Simulation summary

Zn4Hg2SeSTe4 [C2] by PET-OMat-S (machine-learned potential) -> mean atomic volume 29 Å³ per atom
LaSO [Cmce, #64] by GGA-PBE (remark: doubtful) -> harmonic average of the effective mass of holes over crystal directions 0.904 m_0
ordered In₀.₈Al₀.₂P₀.₄Sb₀.₆ [Imm2, #44], +0.5% equibiaxial strain in (001) by r²SCAN -> strain energy per atom 0.365 meV atom⁻¹, mean in-plane stress σ∥ (positive = tensile) 0.390 GPa
ordered Hf₀.₅Ti₀.₅NiSn [Pmn2₁, #31], +1.5% equibiaxial strain in (100) by GGA-PBE -> longest Hf bond length in the first coordination shell 2.690 Å, lattice strain Δd/d0 of the (100) planes -1.056 %
cubic perovskite potassium niobate, -2.25% equibiaxial strain in (110) by GGA-PBE -> lowest zone-center optical phonon frequency (negative if imaginary) -224.7 cm⁻¹
SnPb₄Se₅ [I4/mmm, #139], -1.6% strain applied along the [001] axis by GFN1-xTB (tight binding) -> mean atomic volume 25 Å³ per atom
ZnPbI₄ [P3m1, #156], using the PbCdI₄ cell parameters by PBE+D3(BJ) -> avg. NN distance rNN 3.083 Å, ⟨dNN⟩ (Zn site, 6-fold coordination) 2.947 Å
Hf₃Si₃N₈ [R3, #146], +2.25% strain applied along the [0001] axis by GGA-PBE -> effective mass of electrons 0.90 m_0
SnZn₃Te₄ [P4/mmm, #123] by PET-OMAD-S (machine-learned potential) -> K0 56 GPa
Nb₂AlLaO₈ [Cm, #8] by GGA-PBE -> mean atomic volume 15 Å³ per atom
TaHf₂S₅Se [P3m1, #156] by PBE+D3(BJ) -> mean atomic volume 21 Å³ per atom
VBiTe₄ [P2/m, #10], -3.6% equibiaxial strain in (001) by GGA-PBE -> total magnetic moment per atom 0.2 μB per atom
rock-salt lanthanum nitride [Fm-3m, #225], +2% equibiaxial strain in (001) by GGA-PBEsol -> strain energy per atom 9.242 meV atom⁻¹, mean in-plane stress σ∥ (positive = tensile) 4.313 GPa
NbRb₃O₈ [I-42m, #121], using the K₃NbO₈ cell parameters by GGA-PBE -> effective mass of electrons 2.21 m_0
CoFeMn₂ [Immm, #71] by GGA-PBEsol -> spin polarisation near the Fermi level 33.80 %, maximum local spin moment 2.127 Bohr magnetons
ordered Mg₀.₅Zn₀.₅GeO₃ [Pmc2₁, #26] by HSE06@PBE -> calculated direct band gap 3.844 eV
MoTaS₄, nanosheet, using the TaMoSe₄ cell parameters by rev-vdW-DF2 -> N(E) within ~0.2 eV of EF 0.399 states/eV per atom
CsCl-type InPd, -1% strain applied along the [001] axis by PET-MAD-S 1.6 (machine-learned potential) -> lowest zone-center optical phonon frequency (negative if imaginary) 131.7 cm⁻¹
ordered Ba₀.₅Ca₀.₅AgSi [Pmm2, #25] by RPBE (remark: doubtful: it relaxed to a cell whose proportions differ from the given one's by over 8%) -> formation energy from the elements -0.3 eV/atom
Y2InPb5 [I4/mmm] by MACE-MPA-0 (machine-learned potential) -> mean atomic volume 29 Å³ per atom
WZnO₃ [R-3c, #167], +1% strain applied along the [11-20] axis by GGA-PBEsol -> mean atomic volume 11 Å³ per atom
PtCo [Pm-3m, #221] by DFT-LDA -> N(E) within ~0.2 eV of EF 1.911 states/eV per atom, average Fermi velocity 2.330 10⁵ m/s, spin polarisation near the Fermi level -65.02 %, maximum local spin moment 1.708 Bohr magnetons [experimental value: PtCo (P4/mmm): ordered moment = 1.7 μB (for Co, on a powder)]
BeHg₄SeTe₄ [R3m, #160] by PET-OMAD-S (machine-learned potential) -> stiffness matrix element C44 11.97 GPa
cuprous aluminate [P3m1, #156] by GGA-PBEsol -> formation energy from the elements -1.7 eV/atom